B1 magnesium oxide
functional: DFT-PBE
K_0: 145 GPa
lab value: bulk modulus = 160.3 GPa (isothermal)

TiCo2Be (Fm-3m)
functional: PET-OMat-S (machine-learned potential)
K_0: 185 GPa

Ti3Si3N8 (P-6)
functional: PET-OMat-S (machine-learned potential)
K_0: 180 GPa

SnTe (tin telluride) (P63/mmc), initially NiAs-type
functional: DFT-PBEsol
K_0: 43 GPa
lab value: SnTe (Fm-3m): bulk modulus = 37.8 GPa (isotropic average of measured elastic constants)

TaZrTi2N4 (C2/m)
functional: SevenNet-l3i5 (machine-learned potential)
K_0: 271 GPa

Li4AgI5 (I4/mmm)
functional: PET-MAD-S 1.6 (machine-learned potential)
K_0: 25 GPa

HfZrGe2 (Pmmn)
functional: MACE-MPA-0 (machine-learned potential)
remark: doubtful
K_0: 134 GPa

HfSiO4 (hafnium silicate) (F-43m)
functional: DFT-PBEsol
K_0: 113 GPa